Calculated properties

## LaLu3S4F4 in Imm2, orthorhombic
r2SCAN meta-GGA results
computed E_gap: 2.66 eV

## MgGe2HgTe4 in P2/m, monoclinic, cell parameters taken from MgSn2HgTe4
GGA-PBEsol results
mean nearest-neighbour (NN) spacing: 3.023 Å
mean distance d_avg of the 6 nearest atoms from the Ge site: 3.035 Å

## SrLaYAg in P4mm, tetragonal
r2SCAN meta-GGA results
remark: doubtful
electrical resistivity at 300 K: 168.4 uOhm cm

## Cu2ZnI4 in I-42m, tetragonal, uniaxial [100] strain of +1%
GW (G₀W₀@r2SCAN) results
computed minimum direct band gap: 2.878 eV
expt.: Cu2ZnI4 (I-42m): band gap = 3.1 eV (film, optical absorption)

## K2TeBr4I2 in I4/m, tetragonal, -3% (001) biaxial strain
HSE06 hybrid DFT results
computed minimum direct band gap: 2.709 eV

## MgRh2Si in P4/mmm, tetragonal
rSCAN results
V/N: 13.8 A^3/atom

## Zr8Ni3Ge in P422, tetragonal
GGA-PBEsol results
lowest optical-branch frequency at the BZ center (negative for an imaginary mode): 76.66 1/cm

## NbIO4F2 in P1, triclinic
DFT-LDA results
hole effective mass (harmonic mean over directions): 1.460 m_0